* BaSnO₂ in P4mm, indium incorporated on the barium sublattice (InBa), 25% In-doped: PW91 calculated width of the largest electronic gap close to EF 0.611 eV, calculated electronic gap between occupied and empty levels 0.000 eV
* chalcopyrite CuGaSe₂, (110) surface plane, 8.0 Å thick layer: DFT (PBEsol) (remark: doubtful: it includes the strain energy of another functional's geometry) specific surface energy 0.4 J m-2
* MnIn2TiO6 in P-6m2: DFT-LDA largest atomic spin magnetic moment 3.141 μ_B
* InGaAl₂Sb₄ in R3m, (112̄0) surface plane, 4.4 Å thick layer: DFT (PBEsol) ionization potential 5.0 eV
* YSc2N3 in C2/m, neutral N vacancy (next to 5 Sc and 1 Y), 24-atom cell, from the pure elements: DFT-LDA (remark: doubtful: it includes the strain energy of another functional's geometry) formation enthalpy 3.8 eV
* CoNiCu in I4mm: EAM (force field) lowest ω_opt(Γ) (< 0 if imaginary) 165.9 cm^-1
* La₂Ni₂Ga₃Al in Cmmm: MACE-MPA-0 (machine-learned potential) shear modulus (VRH average) 40.77 GPa, polycrystalline Young's modulus (Hill) 103.6 GPa
* rhombohedral LaGaO₃: MACE-MPA-0+D3(BJ) (machine-learned potential) V/N 12 Å³/atom [experiment: volume = 11.91 Å³/atom (diffraction)]